First-principles data

Crystal; Space group; System; experimental value; Method; Volume [Å³ per atom]
scandium titanium cobalt silicide (ScTiCo₂Si₂); P2₁/m; -; -; DFT-r2SCAN; 13.8
Cs2SrPbF6; Cmcm; no spin; -; DFT-HSE06; 23.4
intermetallic ZnAl₁₂; R3̄; -; -; DFT-r2SCAN; 15.8
Mg2ScAlO5; Cmcm; -; -; DFT-r2SCAN; 9.4
potassium yttrium hafnium sulfide (KYHfS₄); Pmma; -; -; DFT-r2SCAN; 27.1
Na1 Sc4 Si3 Te1 Y3; P4/nmm; -; -; DFT-r2SCAN; 23.8
GdAg24AlRh6F48; P1; -; -; DFT-r2SCAN; 13.9
L10 platinum manganese; -; -; volume 14.66 Å³/atom (diffraction); DFT-r2SCAN; 14.7
palladium sulfide (Pd₂S₃); Pmmn; -; -; r²SCAN+rVV10; 21.2
Ruddlesden–Popper Sr₄Ru₃O₁₀; Cmce; -; volume 12.87 Å³/atom (diffraction); DFT-r2SCAN; 12.8
zirconium titanium carbide (Zr₄TiC₅); R3̄m; -; -; DFT-r2SCAN; 12.5
thallium tantalum vanadium oxide (Tl₂TaV₅O₁₆); Pm; -; -; DFT-r2SCAN; 14.2